DFT results

tetragonal HfO3Sr (space group I4/mcm, #140) / revPBE / average volume per atom 14.3 Å³/atom
Mo3S3Se3Te2W (space group Pm, #6) / PBE+D3(BJ) / average volume per atom 20.0 Å³/atom
Hf3Zr3C4N2 (space group P321) / PET-MAD-S 1.6 (machine-learned potential) / average volume per atom 12.5 Å³/atom
phenacite-type Ge3N4 / PET-MAD-S 1.6+D3(BJ) (machine-learned potential) / average volume per atom 12.2 Å³/atom
L12 FePt3 / DFT-PBEsol (remark: not the ground state) / average volume per atom 14.3 Å³/atom; vs observed: volume 14.42 Å³/atom (diffraction)
BrCl5Rb2Te (space group I4mm, #107) / DFT (r2SCAN) / average volume per atom 31.4 Å³/atom
TiLi (space group P4/nmm) / DFT-PBEsol / average volume per atom 18.0 Å³/atom
BiInSTe2 (space group Cm) / PBE+D3(BJ) / average volume per atom 29.1 Å³/atom
Pd4SSe7 (space group R3, #146) / DFT-PBE / average volume per atom 20.2 Å³/atom
zinc-blende CdS (space group F-43m) / SevenNet-0 (machine-learned potential) / average volume per atom 26.2 Å³/atom; vs observed: volume 24.81 Å³/atom (diffraction)
Hf2CoNi3Si4 (space group Cm) / PET-OMat-S (machine-learned potential) / average volume per atom 13.5 Å³/atom
NbW2 (space group Fmmm, #69) / SevenNet-0 (machine-learned potential) / average volume per atom 16.8 Å³/atom